| Formula | Symmetry | Case | Functional | Remark | Result | measured |
|---|---|---|---|---|---|---|
| Cs2CaCdBi2 | P-4m2, no. 115 | - | N12 | - | shear modulus (Hill average) 8.19 GPa; Young's modulus (Hill average) 20.41 GPa; elastic constant C11 33.32 GPa; elastic constant C12 6.87 GPa; elastic constant C13 7.74 GPa | - |
| Mn2AlPd9 | P-3m1, no. 164 | - | MACE-MPA-0 (machine-learned potential) | - | bulk modulus 143 GPa | - |
| Sr3Al2As4 | C2/c | - | DFT-PBEsol | doubtful | static dielectric constant 17.6 | - |
| NbVSi | P4/nmm | - | MACE-MPA-0 (machine-learned potential) | - | volume 14.7 Å³/atom | - |
| ordered GaP0.8As0.2 | I-4, no. 82 | - | GFN1-xTB (tight binding) | - | volume 22.8 Å³/atom | - |
| La4Au2Zn5Ag | Fmm2 | - | DFT-PBEsol | - | formation energy -0.48 eV/atom | - |
| BaSrSi | F-43m | - | DFT (LDA) | - | lowest optical phonon at the zone centre (negative if imaginary) 97.88 cm⁻¹ | - |
| ZnYAl4 | Immm, no. 71 | - | WC | - | calculated band gap 0.00 eV | - |
| BaAg2SiSe2Te2 | C2, no. 5 | - | TASK | - | mean electron effective mass 0.47 m_e | - |
| PNO | P32, no. 145 | - | r2SCAN+D4 | - | volume 11.0 Å³/atom | - |
| KRuSe2 | R3m, no. 160 | - | mBEEF | - | density of states within about 0.2 eV of the Fermi level 0.905 states/eV per atom; mean Fermi velocity 1.931 10⁵ m/s | - |
| ordered RbMgP0.5As0.5 | P4mm, no. 99 | - | DSH | - | calculated smallest direct gap 2.406 eV | - |
| La6Cu3Ni | Amm2 | +1% uniaxial strain along [010], other dimensions held | DFT-PBEsol | - | lowest optical phonon at the zone centre (negative if imaginary) -34.18 cm⁻¹ | - |
| ReIn | P6/mmm | - | DFT-PBEsol | - | elastic constant C33 273.6 GPa; elastic constant C44 49.70 GPa; Poisson's ratio (Hill average) 0.306; longitudinal speed of sound in a polycrystal 4.645 km/s; transverse speed of sound in a polycrystal 2.456 km/s; elastic Debye temperature 300.6 K | - |
| ordered Sc0.375In0.375Al0.125Ga0.125N | P2/m, no. 10 | - | DFT-PBEsol | - | bulk modulus 203 GPa | - |
| CsKWO2F4 | Cm, no. 8 | - | DFT (r2SCAN) | - | mean electronic relative permittivity 2.445; long-wavelength refractive index (mean over directions) 1.563 | - |
| NaBaAgSnTe2S2 | C2 | - | hybrid DFT (HSE06) | doubtful: it includes the strain energy of another functional's geometry | energy of mixing from NaBaAgSnS4 and NaBaAgSnTe4 in the I-4 structure 18.33 meV/atom | - |
| Rb2NaAuO | P4/mmm | - | hybrid DFT (HSE06) | - | volume 29.4 Å³/atom | - |
| HfTiSn | I4mm | - | DFT-PBEsol | - | resistivity times mean free path, ρλ (along c) 15.51 10⁻¹⁶ Ω m² | - |
| V2Ru2Pt3Au | Fmmm | - | DFT (r2SCAN) | doubtful | density of states within about 0.4 eV of the Fermi level 0.821 states/eV per atom; spin polarisation near the Fermi level 44.21 %; highest zone-centre vibration of the computed cell 237.5 cm⁻¹; largest spin moment on one atom 1.413 μB | - |
| V3C2N | Immm, no. 71 | under biaxial strain of +1% in the (001) plane | DFT (r2SCAN) | - | volume 8.9 Å³/atom | - |
| HfTi2C3 | P-3m1 | - | hybrid DFT (HSE06) | - | bulk modulus 203 GPa | - |
| TiO2 | P21/c, no. 14 | - | hybrid DFT (HSE06) | - | calculated smallest direct gap 5.003 eV | TiO2 (anatase, I41/amd): smallest direct gap = 3.98 eV (experiment quoted from earlier work) |
| GaAl3N4 | C2/m | -1.5% biaxial strain in the (001) plane, other dimensions held | DFT-PBEsol | - | energy relative to the unstrained cell 8.518 meV/atom; mean in-plane stress, positive in tension -10.45 GPa | - |